First-principles data

| crystal | space group | case | theory | remark | result | experiment |
|---|---|---|---|---|---|---|
| NaGaSi2O6 clinopyroxene | - | - | Boltzmann equation in r2SCAN | - | share of the lattice thermal conductivity that is tunnelling between modes at 300 K by the Boltzmann equation in r2SCAN 7.00 %; ratio of the best direction's lattice thermal conductivity to the worst's at 300 K by the Boltzmann equation in r2SCAN 1.57; lattice thermal conductivity in its worst direction at 300 K by the Boltzmann equation in r2SCAN 6.09 W/(m K); mean width of the phonons, as a share of their frequency, at 300 K by the Boltzmann equation in r2SCAN 1.61 %; mean lattice thermal conductivity in r2SCAN at 300 K 7.27 W/(m K) | - |
| Fe5Sn7 | I4mm, No. 107 | - | r²SCAN | - | net moment 0.0 μB/atom | - |
| TlIn2GaTe4 | I222, No. 23 | - | r²SCAN | without LO-TO splitting | top optical phonon 206 cm-1 | - |
| ordered Ta0.5Nb0.5C | R-3m, No. 166 | - | r²SCAN | - | bulk modulus 325 GPa | - |
| Ba2VCl6 | P21/c, No. 14 | - | r²SCAN | the magnetic order is undecided | net moment 0.0 μB/atom | - |
| ordered As2Te1.5S1.5 | Pmc21, No. 26 | - | HSE06+D3 | - | energy of formation 0.0 eV/atom | - |
| BaCo2N2 | I4/mcm, No. 140 | - | r²SCAN | the magnetic order is undecided | net moment 0.0 μB/atom | - |
| BiZr2O2 | I4/mmm, No. 139 | - | r2SCAN, intrinsic part, bands filled at 300 K | - | spin Hall conductivity in r2SCAN with the spin along its own flow 85 ħ/e S/cm; spin Hall conductivity in r2SCAN 26 ħ/e S/cm | - |
| BaZrTe3 | Pnma | temperature: 300, grain: 20 | Boltzmann equation in PET-OMAD, on a structure that the potential relaxed and DFT didn't | - | mean lattice thermal conductivity in grains of 20 nm at 300 K by the Boltzmann equation in a learned potential 0.768 W/(m K) | - |
| Ti3W2MoB4 | Amm2, No. 38 | spin-orbit: if heavy | the bands' velocities (r2SCAN, with PBEsol's spin-orbit correction) | - | plasma energy in r2SCAN, with any correction for spin-orbit coupling 3.90 eV | - |
| Lu3CO2 | C2/c | - | r2SCAN with the coupling to phonons | - | Sommerfeld coefficient γ in r2SCAN 3.39 mJ/(mol K²) | - |
| Co2CuSi4 | R-3m | - | r²SCAN | - | density 5.91 g/cm³; cohesive energy 4.71 eV/atom; states at Fermi level 0.208 per eV per atom | - |
| TaNi6In | P63/mmc, No. 194 | - | r2SCAN+rVV10 | - | calculated band gap 0.0 eV | - |
| Sm2AlGe6 | C2/m, No. 12 | - | r²SCAN | - | phonon-limited resistivity at 300 K along the best direction 31.06 μΩ cm | - |
| (101)-oriented cristobalite-type PON surface | I212121, No. 24 | - | r2SCAN+rVV10 | - | surface energy 1.5 J/m2 | - |
| ordered Ga0.5Al0.5N | P3m1, No. 156 | - | Boltzmann equation in r2SCAN+rVV10 | - | share of the lattice thermal conductivity that is tunnelling between modes at 300 K by the Boltzmann equation in r2SCAN 0.02 %; ratio of the best direction's lattice thermal conductivity to the worst's at 300 K by the Boltzmann equation in r2SCAN 1.63; lattice thermal conductivity in its worst direction at 300 K by the Boltzmann equation in r2SCAN 135.22 W/(m K); mean width of the phonons, as a share of their frequency, at 300 K by the Boltzmann equation in r2SCAN 0.29 %; mean lattice thermal conductivity in r2SCAN with dispersion forces at 300 K 192.01 W/(m K) | - |
| Ca2IrO3 | Immm, No. 71 | - | r²SCAN | - | energy of formation -2.2 eV/atom | - |
| Gd3In5O12 | Ia-3d, No. 230 | - | r²SCAN | - | calculated band gap 2.4 eV | - |
| BeTe | F-43m, No. 216 | - | r2SCAN+rVV10, Reuss's bound at 300 K | - | Reuss bulk modulus at 300 K by r2SCAN with dispersion forces 58.7 GPa | bulk modulus = 66.8 GPa (zinc blende (B3), powder, 300 K) |
| (111)-oriented Tm5Rh4Ge10 surface | P4/mbm, No. 127 | - | r²SCAN | - | surface energy 1.4 J/m2 | - |
| SrSc2O2 | I4/mmm, No. 139 | wavelength: 1550, thickness: 10 | GGA-PBEsol | - | yellowness b* 9; chroma C* 10; share of sunlight that a flat surface absorbs 58 %; transmittance of daylight through a film 10 nm thick 68 %; width of the hyperbolic range of photon energy 0.00 eV; contrast of the reflectance between polarisations at 1550 nm 32 points | - |
| SmMnSi | P4/nmm, No. 129 | - | r²SCAN | - | energy of formation -0.7 eV/atom | - |
| SrCe(PO4)2 | C2/m | - | HSE | - | calculated least direct gap 3.09 eV; calculated band gap with spin-orbit coupling 2.97 eV | - |
| CsCl-type YAu | - | - | r²SCAN | - | net moment 0.0 μB/atom | - |